PBE+D3(BJ) gives RbF [Fm3̄m, no. 225] a mean atomic volume of 22.8 Å³ per atom. When it is measured, the volume is 22.43 Å³/atom (diffraction). MACE-MPA-0 (machine-learned potential) gives NaLiTaNbO6 [R3] a c44 of 47.71 GPa, a Γ-point frequency of the computational cell's topmost phonon branch of 895.9 cm^-1, a mixing energy relative to Li₂TaNbO₆ and Na₂TaNbO₆ in the R3 structure of 14.98 meV per atom, a Voigt-Reuss-Hill Poisson ratio ν_VRH of 0.244, a longitudinal sound speed in the polycrystalline material of 5.437 km s⁻¹ and a polycrystalline transverse sound velocity of 3.165 km s⁻¹. PBEsol gives the (100) surface of CoNiCu2 [I-4m2] (3.5 Å film) a net magnetization of 0.55 μB per atom. PBEsol gives RuGeO₄ [Cmmm, no. 65] a lowest zone-center optical phonon frequency (negative if imaginary) of 145.0 cm^-1. CHGNet 0.3.0 (machine-learned potential) predicts that the (111) face of ferrite (Fe) (t_film = 7.3 Å) has a surface energy σ of 1.73 J/m2. Measurements on Fe (bcc, Im-3m) find a mean surface energy of 2.1 J/m². HSE06@PBE predicts that wurtzite MgTe has a theoretical energy band gap of 3.13 eV. Experimentally, it has a band gap of 3.49 eV (β, wurtzite, direct). BLYP predicts that antifluorite K₂PtCl₆ has a theoretical min. direct gap of 1.736 eV. revPBE+D3(BJ) predicts that rock-salt SrS [Fm3̄m, no. 225] has a mean atomic volume of 26.8 Å³ per atom. As measured, it has a volume of 27.26 Å³/atom (diffraction). rVV10 gives the point defect Se_Te (next to 3 Sb) in InSbSTe₂ [R3m, no. 160] (1 out of 14) a theoretical energy gap between occupied and unoccupied states of 0.051 eV. PBEsol predicts that ZrSi₂ [Fddd, no. 70] has a mean atomic volume of 16.2 Å³ per atom. Experiment gives ZrSi2 (Cmcm) a volume of 16.71 Å³/atom (diffraction). PET-MAD-S 1.6+D3(BJ) (machine-learned potential) predicts that the (11-20) surface of K2NaCl3 [P-3m1] (4.3 Å film) has a surface energy σ of 0.35 J/m2. WC predicts that α-LiSiNO(100) surface (t_film = 13.0 Å) (remark: doubtful: it includes the strain energy of another functional's geometry) has a surface energy σ of 1.82 J/m2. LDA gives Fe₃CoNi₂Sn₆ [Cmmm, no. 65] (remark: doubtful: it includes the strain energy of another functional's geometry) a mixing energy relative to FeCoSn₂ and FeNiSn₂ in the P6/mmm structure of -1.119 meV per atom. LDA gives CsRb2TaO8 [I-42m] a ΔH_f of -1.72 eV per atom. PET-MAD-S 1.6 (machine-learned potential) predicts that the neutral point defect V_Si (next to 1 Ge and 3 Si) in GeSi₃ [P3m1, no. 156] (biaxially strained by -1.5% in the (0001) plane, supercell of 36 atoms, silicon-rich) has an E_form of 3.74 eV. LDA gives Ga₄AlSb₅(100) surface [Imm2, no. 44] (t_film = 8.8 Å) an ionization potential (IP) of 4.75 eV. PET-MAD-S 1.6 (machine-learned potential) predicts that PtCuAl₄ [Cmme, no. 67] has a ΔH_f of -0.44 eV per atom. PW91 gives TiZrC₂(110) surface [P4/mmm, no. 123] (t_film = 11.4 Å) a D(E) averaged from about 0.2 eV below to about 0.2 eV above E_F of 0.210 states/eV per atom. r2SCAN+rVV10 predicts that ScGaAl₂P₄(110) surface [P4/mmm, no. 123] (t_film = 12.9 Å) has a work function of 4.66 eV. PBE predicts that Ge₂Sn [P3̄m1, no. 164] has a D(E) averaged from about 0.2 eV below to about 0.2 eV above E_F of 0.155 states/eV per atom. r2SCAN gives the point defect Hf_Y (site 1 of 3) in Y₃Sc₄N₇ [R3m, no. 160] (doped with 11.1% hafnium) a lattice parameter a of 3.293 Å, a unit cell dimension c of 56.36 Å, a ⟨d⟩ from the doped site to its 6 NNs of 2.254 Å and an atomic volume change ΔΩ/Ω_0 of -1.301 %. r2SCAN predicts that a neutral Bi vacancy in Bi2O2Se [I4/mmm] (25-atom cell) has an average nearest-neighbor outward relaxation at the defect site of 0.175 Å and a maximum host-atom displacement of 0.177 Å. PBEsol gives W2Mo [Fmmm] a D(E) averaged from about 0.2 eV below to about 0.2 eV above E_F of 0.515 states/eV per atom and a mean Fermi speed of 7.431 10⁵ m/s. PBEsol gives the neutral point defect Cuᵢ in wurtzite MgO (Mg-rich case, periodic cell with 36 atoms) an E_form of 5.22 eV. PET-OMAD-S (machine-learned potential) predicts that the neutral point defect Zr_Mo in ZrMoS₄ [P6̄m2, no. 187] (supercell size: 24 atoms, reference: pure elements) (remark: doubtful: it includes the strain energy of another functional's geometry) has an E_form of -1.66 eV. PBE predicts that a neutral P-on-Cl antisite (site 3 of 3) in Ca6PBiCl6 [P4/mmm] (28-atom cell) has an average nearest-neighbor outward relaxation at the defect site of -0.003 Å and a maximum host-atom displacement of 0.054 Å. PBE gives the point defect F_O (site 1 of 5) in W₃MoO₁₂ [Amm2, no. 38] (1 out of 24) an energy of substitution of -1.04 eV. r2SCAN+D3(BJ)-ATM predicts that the point defect N_S (3-fold site) in Sr₂MgB₂S₆ [C2/m, no. 12] (1 out of 18) (remark: doubtful: it includes the strain energy of another functional's geometry) has an energy of substitution of 1.67 eV. PBE+D3(BJ) gives Cs₂InBiBrCl₅ [I4mm, no. 107] (remark: doubtful: it includes the strain energy of another functional's geometry) a ΔH_f of -1.52 eV per atom. MACE-MPA-0 (machine-learned potential) predicts that Si2N2O [Cmc21] has a mean atomic volume of 12.2 Å³ per atom. Experimentally, it has a volume of 11.70 Å³/atom (diffraction). r2SCAN+D3(BJ)-ATM gives Sn₃ZnO₄ [Pmm2, no. 25] a theoretical largest gap near E_F of 0.757 eV and a theoretical energy gap between occupied and unoccupied states of 0.757 eV. PBE gives rock-salt EuO a compression modulus of 97 GPa. Measurements on EuO (Fm-3m) find a bulk modulus of 92 GPa (single crystal, 78 K, adiabatic).